Computed values

## Bi7Sb (Pm), middle pair
r²SCAN results
remark: doubtful
electronic density of states near the Fermi level (within about 0.4 eV): 0.129 states/eV per atom

## Bi2O2BrCl (Imma)
PBE+D3(BJ) results
average distance between Cl and its 18 nearest neighbours: 3.536 Å

## 2H-tin disulfide (P-3m1), atomically thin sheet, 2 layers
PBE+D3(BJ) results
theoretical direct band gap: 1.725 eV
experiment: bulk SnS2 (CdI2 type (C6), P-3m1): smallest direct gap = 2.88 eV (direct transition, optical absorption)

## silica (P2_13), neutral oxygen monovacancy (V(O)) (site 1 of 2), 24-atom cell, Si-rich
r²SCAN+rVV10 results
remark: doubtful: it includes the strain energy of another functional's geometry
defect formation energy: 1.17 eV

## orthorhombic perovskite calcium ruthenium trioxide, (1 0 0) slab, 11.1 Å film
GGA-PBEsol results
mean NN distance: 2.010 Å
film thickness (nucleus to nucleus): 10.23 Å
shortest interatomic distance: 1.843 Å

## wurtzite indium antimonide (P6_3mc)
SevenNet-0 (machine-learned potential) results
average volume per atom: 36.6 Å³/atom
experiment: InSb (F-43m): volume = 33.85 Å³/atom (diffraction)

## rutile titanium dioxide (P4_2/mnm), (1 0 0) slab, 9.3 Å film
GGA-PBE results
electron affinity (EA): 5.28 eV
experiment: TiO2 (rutile, P42/mnm): electron affinity = 4 eV

## In3GaPAs3 (Pmm2), neutral antisite phosphorus on the indium sublattice (P(In)) (next to 4 As), 32-atom cell, from the pure elements
vdW-DF-cx results
remark: doubtful: it includes the strain energy of another functional's geometry
defect formation energy: 1.90 eV